First-principles data

Experimentally, Sn (I41/amd) has a shear modulus of 18 GPa (cast) and a Poisson's ratio of 0.36. Experimentally, Sn (β, I41/amd) has a Young's modulus of 50 GPa (298 K). At the AM05 level, simple cubic tin shows a shear modulus (Hill average) of 12.83 GPa, a Young's modulus (Hill average) of 35.64 GPa, an elastic constant C11 of 126.1 GPa, an elastic constant C12 of 17.13 GPa, an elastic constant C44 of 1.73 GPa and a Poisson's ratio (Hill average) of 0.389.

At the SCAN level, KScZr2O6 [Pmm2] shows a mean electron mass of 2.59 electron masses.

At the PBEsol level, rock-salt CdS [Fm-3m] (started as rocksalt) shows an energy relative to the zinc blende structure of 83.51 meV/atom.

According to PBEsol, Ga6PAs5 [Cm] (-2.25% biaxial strain in the (001) plane, other dimensions held) has a computed band gap of 0.62 eV.

At the PBEsol level, Cu2NiSe3 [P-6m2] (at 3 GPa) (remark: doubtful: the smearing may have much effect on the result) shows a largest spin moment on one atom of 0.000 μB.

At the r2SCAN level, Ag2TaNbO6 (silver tantalum niobium oxide) [R3] shows a lattice constant a of 5.528 Å, a lattice constant c of 13.81 Å, a density of 7.982 g/cm³, a mean distance to the nearest neighbour of 2.023 Å, a shortest distance from Ta to its first shell of neighbours of 1.921 Å and a longest distance from Ta to its first shell of neighbours of 2.075 Å.

According to PBEsol, Ca2OCl2 [Cmmm] has a computed smallest direct gap of 3.866 eV.

According to PBEsol, ZrSi3O8 [P-4m2] (+3% biaxial strain in the (001) plane, other dimensions held) has an energy relative to the unstrained cell of 25.97 meV/atom and a mean in-plane stress, positive in tension of 6.816 GPa.